Task: estimate the vdW-DF-cx result for Zn2LiAu [Fm-3m].
Answer: c44 67.43 GPa and νH 0.371

Task: estimate the DFT (LDA) result for platinum (Pt).
Answer: c44 99.35 GPa, νH 0.387, polycrystalline longitudinal elastic wave velocity vl 4.374 km/s, polycrystalline transverse sound velocity 1.880 km/s and Debye temperature from elastic constants 258.4 K
In the lab, Pt (Fm-3m) shows a C44 of 76.5 GPa (fcc), a Poisson's ratio of 0.38 (fcc), a longitudinal speed of sound of 3.96 km/s (polycrystal, 293 K), a transverse speed of sound of 1.76 km/s (polycrystal) and a Debye temperature of 225 K (average value).

Q: What does PET-OMat-S+D3(BJ) (machine-learned potential) give for Ge3Si3N8 [R3]?
A: The c44 is 107.0 GPa, the νH is 0.270, the empirically estimated Vickers hardness is 18.32 GPa, the polycrystalline longitudinal elastic wave velocity vl is 9.069 km/s, the polycrystalline transverse sound velocity is 5.088 km/s and the Debye temperature from elastic constants is 770.3 K.

Q: What does PET-OMat-S (machine-learned potential) give for Si3C2Ge [P63mc]?
A: The c44 is 49.13 GPa, the νH is 0.313, the empirically estimated Vickers hardness is 8.840 GPa, the polycrystalline longitudinal elastic wave velocity vl is 7.526 km/s, the polycrystalline transverse sound velocity is 3.928 km/s and the Debye temperature from elastic constants is 553.7 K.

Q: What does PET-OMat-S (machine-learned potential) give for GeSi2C3 [P6_3mc] (lattice fixed to that of SnSi2C3)?
A: The c44 is 125.9 GPa, the νH is 0.062, the polycrystalline longitudinal elastic wave velocity vl is 9.083 km/s, the polycrystalline transverse sound velocity is 6.206 km/s and the Debye temperature from elastic constants is 869.9 K.

Task: estimate the DFT-PBEsol result for ZnCdMgO3 [P3m1].
Answer: c44 21.13 GPa, νH 0.391, polycrystalline longitudinal elastic wave velocity vl 5.427 km/s, polycrystalline transverse sound velocity 2.295 km/s and Debye temperature from elastic constants 327.0 K

Task: estimate the DFT-PBEsol result for B2NP [R3m].
Answer: c44 178.0 GPa

Task: estimate the PET-OMat-S (machine-learned potential) result for PtFeSr2O6 [P4/mmm].
Answer: c44 68.00 GPa

Q: What does MACE-MPA-0 (machine-learned potential) give for Ti2SnSr3O9 [P-3m1]?
A: The c44 is 98.10 GPa.

Q: What does SevenNet-l3i5 (machine-learned potential) give for Sr3CoFe2O6 [P4/mmm]?
A: The c44 is 33.28 GPa.

Task: estimate the PET-MAD-S 1.6 (machine-learned potential) result for Zn2CuIrSc4 [R-3m].
Answer: c44 41.02 GPa, νH 0.283, polycrystalline longitudinal elastic wave velocity vl 4.748 km/s, polycrystalline transverse sound velocity 2.611 km/s and Debye temperature from elastic constants 333.4 K

Q: What does SevenNet-0 (machine-learned potential) give for InGaAlSb3 [P3m1]?
A: The c44 is 13.63 GPa, the νH is 0.348, the empirically estimated Vickers hardness is 2.114 GPa, the polycrystalline longitudinal elastic wave velocity vl is 3.477 km/s, the polycrystalline transverse sound velocity is 1.681 km/s and the Debye temperature from elastic constants is 176.8 K.